DFT results

- Y6In2N (space group Fm-3m): GGA-PBEsol bulk modulus 66 GPa
- Ga4InYN6 (space group Cm, no. 8): GGA-PBEsol bulk modulus 164 GPa
- Cd2Si2Sb3As (space group C2, no. 5): HSE bulk modulus 56 GPa
- zinc gallium selenide (ZnGa2Se4) (space group Fd-3m, no. 227): MACE-MPA-0+D3(BJ) (machine-learned potential) bulk modulus 77 GPa; vs observed: ZnGa2Se4 (defect stannite, I-42m): bulk modulus = 47 GPa (powder, 300 K, high-pressure X-ray diffraction)
- La3Ni3Ge2 (space group Cmcm): GGA-PBEsol bulk modulus 70 GPa
- Cd3PbS4 (space group Cm, no. 8): GGA-PBEsol bulk modulus 38 GPa
- NbV3Cr2Co2 (space group I4mm): PET-OMat-S (machine-learned potential) bulk modulus 193 GPa
- Sr2AuP (space group R3m): r²SCAN bulk modulus 33 GPa
- PdSr3Ba (space group Pm-3m, no. 221): PET-OMat-S (machine-learned potential) bulk modulus 19 GPa
- NpLi3NaO5 (space group Cm, no. 8): MACE-MPA-0 (machine-learned potential) bulk modulus 63 GPa
- Ni2Co4WMo (space group Cmmm, no. 65): HSE bulk modulus 294 GPa
- AlSc3O6 (space group Cmc21, no. 36): GGA-PBEsol bulk modulus 173 GPa
- AlCoNbLi (space group F-43m, no. 216): PET-OMat-S+D3(BJ) (machine-learned potential) bulk modulus 153 GPa
- Hg2Zn2Cd2S3Se3 (space group Cm, no. 8): PET-MAD-S 1.6 (machine-learned potential) bulk modulus 56 GPa
- PdNiTi2 (space group Cmmm, no. 65): GGA-PBEsol bulk modulus 174 GPa
- Zn4ScLa3 (space group P4/mmm, no. 123): GGA-PBEsol bulk modulus 57 GPa
- Pd2Ti3Hf (space group P4mm, no. 99): SevenNet-l3i5 (machine-learned potential) bulk modulus 144 GPa
- Zn2Cu4Ge2S4TeSe3 (space group P1, no. 1): PET-OMAD-S (machine-learned potential) bulk modulus 71 GPa
- Mg4Ca5Sr (space group P4/mmm, no. 123): SevenNet-l3i5 (machine-learned potential) bulk modulus 21 GPa
- IrGe2 (space group Fm-3m, no. 225): GGA-PBEsol bulk modulus 157 GPa
- Cu2Ni7 (space group P-62m, no. 189): MACE-MPA-0 (machine-learned potential) bulk modulus 176 GPa
- Sn2AgRh2 (space group P4/mbm, no. 127): MACE-MPA-0 (machine-learned potential) bulk modulus 124 GPa
- SnFeMn2 (space group F-43m, no. 216): GGA-PBEsol (remark: doubtful) bulk modulus 155 GPa
- Ni3Ir (space group P4/mmm, no. 123): GGA-PBEsol bulk modulus 258 GPa
- BaAu2GaGe (space group I-4m2): SevenNet-0 (machine-learned potential) bulk modulus 64 GPa
- Sn3Co2RuSc3 (space group P-62m, no. 189): PET-OMat-S (machine-learned potential) bulk modulus 114 GPa
- Ga5IrTi (space group P4/mmm, no. 123): HSE bulk modulus 124 GPa
- Ru4TiGe3 (space group I4/mmm, no. 139): MACE-MPA-0 (machine-learned potential) bulk modulus 266 GPa
- SnRuLa3 (space group P21/m, no. 11): GGA-PBEsol bulk modulus 47 GPa
- AuTe2Cl (space group P1): rVV10 bulk modulus 35 GPa
- Sc3MgS (space group Pm-3m, no. 221): HISS bulk modulus 76 GPa
- CuPt2Ti (space group I4/mmm, no. 139): EAM (force field) bulk modulus 207 GPa